Simulation summary

Q: What does PBE+D3(BJ) give for S1 Se1 W1 (space group P3m1)?
A: The computed minimum vertical band gap is 1.282 eV.
Experimentally, S1 Se1 W1 (alloy, P63/mmc) has an optical gap of 1.77 eV (1 layer, micro-photoluminescence peak).

Task: estimate the r2SCAN result for In1 Mn1 Pt1 (space group P6_3/mmc) (remark: doubtful: it includes the strain energy of another functional's geometry).
Answer: formation enthalpy -0.50 eV atom⁻¹

Task: estimate the LDA result for a two-dimensional crystal of Bi1 Ge1 S4 Sc1 (remark: doubtful).
Answer: VBM depth below vacuum 6.80 eV

Task: estimate the SevenNet-l3i5 (machine-learned potential) result for Co2 Ir1 Ni1 Si8 (space group R3m).
Answer: B_0 163 GPa

Q: What does LDA give for Fe6 Ga6 Y1 (space group Immm)?
A: The net spin moment is 0.72 μB/atom.
Measurements on Fe6 Ga6 Y1 (alloy, I4/mmm) find a saturation moment per atom of 0.6615 μB (magnetization).

Task: estimate the CHGNet 0.3.0 (machine-learned potential) result for O4 Ti1 V1 (space group I-4m2) (uniaxially strained by +0.5% along [001]).
Answer: volume per atom 11.7 Å³/atom

Q: What does r2SCAN give for TiSi (space group Cmmm)?
A: The lowest optical phonon frequency at Γ (imaginary shown as negative) is 140.9 cm-1.

Task: estimate the PBEsol result for wurtzite boron nitride (-3% uniaxial deformation along [11-20], cell otherwise fixed).
Answer: low-frequency dielectric constant 6.7
Experiment gives unstrained BN (cubic) a static permittivity of 7.1 (polycrystal, 298 K, hot-pressed compact of crystallites, infrared reflectivity oscillator analysis).